DFT results

According to HISS, ordered In₀.₅Ga₀.₅S [I4/mcm] has a volume of 22.7 Å³/atom. At the BEEF-vdW level, Ga₂Se₂Te [C2/m] shows a volume of 26.3 Å³/atom. Experiment gives Ga2Se2Te (I41md) a volume of 28.26 Å³/atom (diffraction). At the MACE-MPA-0 (machine-learned potential) level, the Nb-Ir compound NbIr₇ [Fm3̄m] shows a shear modulus (Hill average) of 197.7 GPa, a Young's modulus (Hill average) of 508.1 GPa, an elastic constant C11 of 613.7 GPa, an elastic constant C12 of 284.7 GPa, an elastic constant C44 of 223.5 GPa and a Poisson's ratio (Hill average) of 0.285. According to SG4, Hf₃ZrCN₂ [I4mm] has a density of states within about 0.2 eV of the Fermi level of 0.480 states/eV per atom. According to r2SCAN+D3(BJ), tin fluoride (SnF₄) [I4̄3m] (remark: doubtful: two programs disagree under rVV10) has a volume of 13.1 Å³/atom. Experiment gives SnF4 (I4/mmm) a volume of 13.01 Å³/atom (diffraction). According to HSE06, InGaPAs [Pmm2] (-1.2% uniaxial strain along [001]) has a calculated band gap of 1.17 eV. At the PBEsol level, InAl3N2Sb2 [Cm] shows a density of states within about 0.2 eV of the Fermi level of 0.247 states/eV per atom. At the PET-OMAD-S (machine-learned potential) level, the Al-La-Y compound Al₄LaY [F4̄3m] shows a lowest optical phonon at the zone centre (negative if imaginary) of 116.2 cm⁻¹. According to WC, sodium lutetium fluoride (Na₃LuF₆) [R3] has a volume of 14.7 Å³/atom. At the r2SCAN level, Y₂VAsO₈ [I4̄m2] shows a formation energy of -2.97 eV/atom. According to PBEsol, BaMgS2O8 [R-3] (-1.2% biaxial strain in the (10-10) plane) has a static dielectric constant of 7.9. According to r2SCAN-L, the Zr-Ti-Au compound Zr₂TiAu [P4/mmm] ((100) plane strained biaxially by +1.6%) (remark: doubtful) has a mean Fermi velocity of 2.359 10⁵ m/s. According to HSE06, ordered Sr₀.₅Ca₀.₅ [R3̄m] (lattice parameters set to BaCa values) has a density of states within about 0.2 eV of the Fermi level of 1.176 states/eV per atom and a mean Fermi velocity of 4.536 10⁵ m/s. At the HSE06 level, Ru3Pt2Ni [P4/mmm] (+1.5% biaxial strain in the (100) plane, other dimensions held) shows a lowest optical phonon at the zone centre (negative if imaginary) of 85.60 cm⁻¹. According to LDA, cobalt tin silicide (Co₂Sn₂Si) [P3̄m1] has a formation energy of -0.06 eV/atom. According to SG4, cesium magnesium zinc arsenide (CsMgZn₃As₃) [Pmm2] has a calculated band gap of 0.24 eV.